We ran r²SCAN on monoclinic Sr3LaScN4 (P21/c) and found that its formation enthalpy is -1.15 eV per atom.

We ran r²SCAN on trigonal Sc(IO3)(SeO4) (P3) and found that its formation enthalpy is -1.35 eV per atom.

We ran r2SCAN+rVV10 on the orthorhombic lead chromate(210) surface (Pnma) (nonmagnetic calculation) and found that its surface energy per unit area is 0.40 J/m^2.

When PtS (P42/m) is calculated with HSE, the total magnetic moment per atom is 0.00 μB/atom.

When Co3Se4 (C2/m) (j: 0.78, double counting: fixed, bands: r2scan, kelvin: 600) is calculated with r2SCAN+DMFT at 600 K with J = 0.78 eV and a fixed double counting, the magnetic-ion character at the poorer band edge in DMFT, set to 0 if gapless or if a wide band determines the gap is 0.00 %.

We ran r²SCAN on tetragonal Ba3Fe2Sc2Si2O5 (I4/mmm) and found that its site magnetic moment (max.) is 2.45 μB, its spontaneous magnetization is 0.00 T, its spin polarization ratio at the Fermi energy (absolute value) is 0.00 % and its energy change from FM to the most stable non-FM ordering is -76 meV per magnetic atom.

When tetragonal BaLa5Ga3 (P4) is calculated with r²SCAN, the mass density is 5.70 g cm⁻³, the E_hull (compound itself excluded from the hull) is 22 meV atom⁻¹, the cohesive energy (E_coh) is 3.83 eV per atom and the DOS at the Fermi level is 0.78 per eV per atom.

When monoclinic Mn2IF3 (C2) is calculated with r2SCAN+U, the total magnetic moment per atom is 0.00 μB/atom.

We ran r²SCAN on orthorhombic GdIn3O6 (Ibca) and found that its formation enthalpy is -2.28 eV per atom.

We ran r²SCAN on triclinic Mo4Ir5Ge (P1) and found that its mass density is 15.85 g cm⁻³, its E_hull (compound itself excluded from the hull) is 66 meV atom⁻¹, its cohesive energy (E_coh) is 6.48 eV per atom and its DOS at the Fermi level is 0.57 per eV per atom.

We ran r²SCAN on B1 niobium carbide and found that its V/N is 11.2 Å³/atom. In experiments on it, the volume is 11.16 Å³/atom (diffraction).

We ran r²SCAN on Cd3InCr8AsSe3S12 (Pm) and found that its bulk modulus K is 85 GPa.

When Zr3Nb2Ge3 (C2/m) is calculated with r²SCAN, the bulk modulus K is 150 GPa.

When monoclinic Cu5MnO4 (P21/c) is calculated with r2SCAN+U, the formation enthalpy is -0.88 eV per atom.

When NaCaCuCl4 (Pnma) is calculated with r²SCAN, the mass density is 2.58 g cm⁻³ and the cohesive energy (E_coh) is 3.68 eV per atom.

We ran r²SCAN on rhombohedral Ta4Mo2Fe7 (R-3m) and found that its mass density is 11.96 g cm⁻³, its E_hull (compound itself excluded from the hull) is 37 meV atom⁻¹, its cohesive energy (E_coh) is 5.89 eV per atom and its DOS at the Fermi level is 0.76 per eV per atom.

We ran r2SCAN+D4 on tetragonal Bi3O2Se3 (I4/mmm) and found that its formation enthalpy is -0.79 eV per atom.

We ran GGA-PBEsol on rhombohedral Ta2Ni8Cu2Zn5Al3 (R3m) and found that its bulk modulus K is 173 GPa.

When Hf6Zr2C (P-3m1) is calculated with r²SCAN, the mass density is 11.16 g cm⁻³, the E_hull (compound itself excluded from the hull) is 39 meV atom⁻¹, the cohesive energy (E_coh) is 6.58 eV per atom and the DOS at the Fermi level is 0.42 per eV per atom.

We ran r²SCAN on tetragonal BaCu3Ga5 (I4mm) and found that its V/N is 17.6 Å³/atom.

When monoclinic SrLa2MnO6 (Pc) is calculated with r2SCAN+U, the formation enthalpy is -3.08 eV per atom.

When cubic TiMoRe2 (Fm-3m) is calculated with r²SCAN, the total magnetic moment per atom is 0.00 μB/atom.

When tetragonal Sr7Fe2Al2Ti4As2O17 (I4/mmm) is calculated with r²SCAN, the mass density is 5.23 g cm⁻³, the E_hull (compound itself excluded from the hull) is 15 meV atom⁻¹, the cohesive energy (E_coh) is 5.97 eV per atom and the DOS at the Fermi level is 0.03 per eV per atom.

When monoclinic MgHfO2(OH)2 (P21/c) is calculated with r2SCAN+rVV10, the mass density is 6.19 g cm⁻³, the E_hull (compound itself excluded from the hull) is 32 meV atom⁻¹ and the cohesive energy (E_coh) is 5.68 eV per atom.